DFT results

iron chromium oxide Fe2Cr3O12 (P2_1/c)
functional: r²SCAN+U
bulk elastic modulus: 27 GPa

barium lanthanum palladium oxide BaLaPd2O4 (P4/mmm)
functional: DFT (r2SCAN)
bulk elastic modulus: 125 GPa

Sc-Ni-Al compound ScNiAl2 (Cmcm)
functional: DFT (r2SCAN)
bulk elastic modulus: 114 GPa

Ba2La2Nd2Mg3HfTa2O18 (P21/c)
functional: DFT (r2SCAN)
bulk elastic modulus: 142 GPa

ReCuAl2 (I-4m2)
functional: DFT (r2SCAN)
bulk elastic modulus: 187 GPa

molybdenum technetium silicide MoTc4Si3 (Cmcm)
functional: DFT (r2SCAN)
bulk elastic modulus: 273 GPa

spinel Rh2MgO4 (Fd-3m)
functional: DFT (r2SCAN)
bulk elastic modulus: 188 GPa

Zn4Cd3HgMg4As8 (C2/c)
functional: DFT (r2SCAN)
bulk elastic modulus: 54 GPa

TaW3B4 (Imm2)
functional: DFT (r2SCAN)
bulk elastic modulus: 344 GPa
lab value: Ta0.25W0.75B (alloy, Cmcm): bulk modulus = 340 GPa (radial X-ray diffraction in a diamond-anvil cell)

La3V2O12As (C2/c)
functional: DFT (r2SCAN)
bulk elastic modulus: 136 GPa

PtSbSe (P213)
functional: DFT (LDA)
bulk elastic modulus: 122 GPa

KNbS2 (P63/mmc)
functional: DFT (r2SCAN)
bulk elastic modulus: 78 GPa

Re2Mo2CN (P-6m2)
functional: DFT (r2SCAN)
bulk elastic modulus: 376 GPa

ReTcB4 (Pmm2)
functional: DFT (r2SCAN)
bulk elastic modulus: 324 GPa

vanadium technetium silicide VTcSi (P-62m)
functional: DFT (r2SCAN)
bulk elastic modulus: 226 GPa

1T-titanium ditelluride (P-3m1)
functional: r²SCAN+rVV10
bulk elastic modulus: 31 GPa
lab value: bulk modulus = 28.6 GPa (1T, CdI2-type trigonal, powder, high-pressure synchrotron XRD)

lithium aluminum oxide Li4Al20O31 (R3)
functional: DFT (r2SCAN)
bulk elastic modulus: 206 GPa

CaPd2In (Fm-3m)
functional: DFT-PBEsol
bulk elastic modulus: 97 GPa

KBa3VSb4 (P-43n)
functional: DFT (r2SCAN)
bulk elastic modulus: 29 GPa

SbBO3 (R-3c)
functional: DFT (r2SCAN)
bulk elastic modulus: 136 GPa

alpha-ZrBa2F8
functional: r²SCAN+rVV10
bulk elastic modulus: 63 GPa

Sn4BiPTe4 (Pnma)
functional: DFT (r2SCAN)
bulk elastic modulus: 21 GPa

CaMg4PdCd (Cmcm)
functional: DFT (r2SCAN)
bulk elastic modulus: 47 GPa

calcium tin oxide Ca2Sn3O8 (C2/m)
functional: DFT (r2SCAN)
bulk elastic modulus: 125 GPa